Simulation summary

At the PBEsol+DMFT level, N5NbTa2V2 (P3m1, trigonal) shows a largest screened d-shell local moment in the paramagnetic phase of 0.000 μ_B and a largest instantaneous d-electron local moment of 1.683 μ_B.

According to LDA, a carbon dopant on a sulfur site (C_S) (site 3 of 3) in PdS6Ta2 (C2/m, monoclinic) (on 1 of 18 sublattice sites) (remark: doubtful: it includes the strain energy of another functional's geometry) has a substitution energy E_sub of 4.0 eV.

At the PBEsol+DMFT level, BiCrS3 (P-1) shows a largest screened d-shell local moment in the paramagnetic phase of 3.131 μ_B and a largest instantaneous d-electron local moment of 3.331 μ_B.

According to r²SCAN, an oxygen dopant on a sulfur site (O_S) in rock-salt SSc (Fm-3m, cubic) (on 1 of 16 sublattice sites) has a unit-cell parameter a of 5.172 angstrom, an average nearest-neighbor distance at the 6-coordinate dopant site of 2.367 angstrom and a volumetric strain based on volume per atom of -2.170 %.

At the mBJ level, Hf substituting for Ga in alpha-AgGaO2 (R-3m) (14.3% Hf) shows a calculated max. energy gap near EF of 1.655 eV and a calculated energy separation between the highest filled and lowest empty states of 0.000 eV. Measurements on undoped AgGaO2 (3-layer polytype, R-3m) find a band gap of 2.5 eV (powder, diffuse reflectance).

At the r2SCAN+rVV10 level, Cr6Ta7 (10-11) (R-3m, rhombohedral) (film thickness 8.4 Å) shows a DOS within ~0.2 eV of EF of 1.030 states/eV per atom.

At the HSE06 level, IrPtRh2 (11-20) (R-3m, rhombohedral) (film thickness 6.8 Å) shows a DOS within ~0.2 eV of EF of 0.772 states/eV per atom.

According to PET-OMat-S (machine-learned potential), a neutral vacancy on the gold sublattice (V_Au) in AuN3Zr4 (P63/mmc, hexagonal) (48-atom host supercell, chemical potentials taken from the elemental phases) has an E_form of 1.5 eV.

According to HSE12s, Mn2O8Sn3 (C2/m, monoclinic) has a magnetization M of 0.8 μB per atom.

According to GGA-PBEsol, BrSbSr2 (101) (I41/amd, tetragonal) (film thickness 11.6 Å) has a VBM depth below vacuum of 3.0 eV.

At the HSE06 level, a neutral vacancy on the strontium sublattice (V_Sr) in Pd4Si2Sr (P42/mnm, tetragonal) (periodic cell with 28 atoms) shows a DOS within ~0.4 eV of EF of 0.342 states/eV per atom.

According to r²SCAN, BiO4Sc (P2/c, monoclinic) has a calculated bandgap of 1.6 eV.

At the HSE06 level, BaO2Zn (010) (Pna21, orthorhombic) (film thickness 3.7 Å) shows a ⟨dNN⟩ of 2.008 angstrom, a slab thickness between the outermost nuclei of 2.435 angstrom and a closest atom–atom distance of 1.869 angstrom.

At the HSE06+D3(BJ) level, an atomically thin sheet of Ag2Br6Rh (P-31m, trigonal) (1 layer thick) (remark: doubtful: it includes the strain energy of another functional's geometry) shows a formation energy from the elements of -0.5 eV atom⁻¹.

At the MACE-MPA-0 (machine-learned potential) level, GaIrMgNi (F-43m, cubic) shows a bulk modulus B of 152 GPa.

At the MACE-MPA-0 (machine-learned potential) level, IrMnP2Sr (I-4m2, tetragonal) shows a cell volume per atom of 18 Å³ per atom.

At the r2SCAN+rVV10 level, PtS4Ti (P-3m1, trigonal) shows a calculated max. energy gap near EF of 0.289 eV and a calculated energy separation between the highest filled and lowest empty states of 0.289 eV.

At the HISS level, CaGaRh2Si (100) (P4/nmm, tetragonal) (film thickness 8.2 Å) shows a vacuum work function of 3.9 eV.

According to r²SCAN, Hf12NiPd11Ga12 (P3) has a unit-cell parameter a of 7.130 angstrom and a unit-cell parameter c of 13.81 angstrom.

According to r²SCAN, C3Hf5N3Ti (P3m1, trigonal) has a DOS within ~0.4 eV of EF of 0.241 states/eV per atom.

According to r²SCAN, a bismuth dopant on a silicon site (Bi_Si) in Os2Si2U (Fmmm, orthorhombic) (on 1 of 16 sublattice sites) has a substitution energy E_sub of 3.7 eV.

According to HSE12, Al2AsCuSe2 (100) (I-4m2, tetragonal) (film thickness 3.9 Å) has an electron affinity (EA) of 3.5 eV.

At the GGA-PBEsol level, Ba2FInO3 (100) (P4/nmm, tetragonal) (film thickness 4.2 Å) shows an electron affinity (EA) of 2.7 eV.

At the r²SCAN level, Ag6Pd2Pt (100) (C2/m, monoclinic) (film thickness 12.7 Å) shows a vacuum work function of 4.3 eV.

According to HSEsol, a (100)-oriented film of Al2AuLaPt (slab thickness of about 9 Å, indexed in the ordered cell, Al atoms nearest the surface replaced with Ga) has a calculated bandgap of 0.0 eV.

At the TASK level, BiZr (P213, cubic) shows a DOS within ~0.4 eV of EF of 0.420 states/eV per atom.

At the r2SCAN+SOC level, Sb substituting for Sn in La5AuSn2 (Pbam) (1 in 8) shows a DOS within ~0.4 eV of EF of 0.917 states/eV per atom.

At the GGA-PBEsol level, Ag3AuCa4Pb8 (I-42m, tetragonal) shows a cell volume per atom of 26 Å³ per atom.

At the HSE06+D3(BJ) level, a nitrogen dopant on a sulfur site (N_S) (site 4 of 5) in ordered W0.75Mo0.25S1.25Te0.75 (Pm, monoclinic) (on 1 of 10 sublattice sites) (remark: doubtful: it includes the strain energy of another functional's geometry) shows a substitution energy E_sub of 1.8 eV.

According to Stillinger-Weber (force field), CdHg2S2Se (Cmc21, orthorhombic) has a cell volume per atom of 26 Å³ per atom.

According to HSE12s, a silicon dopant on a titanium site (Si_Ti) in NTi (on 1 of 27 sublattice sites) has a DOS within ~0.4 eV of EF of 0.308 states/eV per atom.

At the optB88-vdW level, CdKSnTe4Tl (001) (I222, orthorhombic) (film thickness 12.7 Å) shows an electron affinity (EA) of 4.3 eV.